DFT results

compound	space group	case	method	calculated largest spacing between adjacent energy levels near the Fermi level [eV]	calculated gap between the highest occupied and lowest unoccupied levels [eV]	measured
ordered Ge$_{0.8}$Si$_{0.2}$	C2/m, #12	neutral Si on the Ge site (site 3 of 4), 30-atom host supercell	PBEsol	0.342	0.342	undoped Ge0.8Si0.2 (diamond, random alloy, Fd-3m): band gap 0.85 eV (300 K)
SiO2	R-3	Ga substituting for Si, 1 in 12	mBEEF	5.279	0.638	undoped SiO2 (amorphous, fused silica): band gap 8.9 eV